Computed values

Formula & Space group & Case & Method & V/N [Å3/atom] & experimental value \\
\hline
GaPtMn & P6$_{3}$/mmc, #194 & - & LDA & 13.8 & volume 15.08 Å³/atom (diffraction) \\
CeAu4Si2 & Cmmm & +1.5% biaxial strain in the (100) plane & SevenNet-l3i5 (machine-learned potential) & 19.1 & - \\
PbZnPAs & P3m1, #156 & - & PBE+D3 & 25.4 & - \\
HfTi$_{3}$CP$_{3}$ & R3m, #160 & - & PET-MAD-S 1.6 (machine-learned potential) & 14.6 & - \\
Sn$_{2}$CuCo & P$\bar{3}$m1, #164 & - & PBEsol & 17.3 & - \\
ordered Mg$_{0.5}$Zn$_{0.5}$O & Cmmm, #65 & under biaxial strain of -1.6% in the (001) plane & PET-OMAD-S (machine-learned potential) & 12.2 & - \\
HgZn$_{2}$SeTe$_{2}$ & I$\bar{4}$m2, #119 & - & PBEsol & 28.0 & - \\
Nb$_{2}$Li$_{16}$N$_{8}$O & R$\bar{3}$, #148 & under biaxial strain of -1.5% in the (11$\bar{2}$0) plane & PET-OMat-S (machine-learned potential) & 9.5 & - \\
Ba2CuO2Cl & R-3m & -2% biaxial strain in the (0001) plane & PET-OMat-S (machine-learned potential) & 25.4 & unstrained Ba2CuO2Cl (R-3m): volume 24.99 Å³/atom (diffraction) \\
PbB$_{2}$GeO$_{6}$ & R$\bar{3}$, #148 & under biaxial strain of -1.5% in the (0001) plane & SevenNet-0 (machine-learned potential) & 11.3 & - \\
SnTiCd$_{2}$O$_{6}$ & R3, #146 & under biaxial strain of -0.8% in the (0001) plane & PET-MAD-S 1.6 (machine-learned potential) & 12.3 & - \\
ordered GeSe$_{0.5}$S$_{0.5}$ & Pmc2$_{1}$, #26 & under biaxial strain of -1.2% in the (001) plane & rev-vdW-DF2 & 21.9 & - \\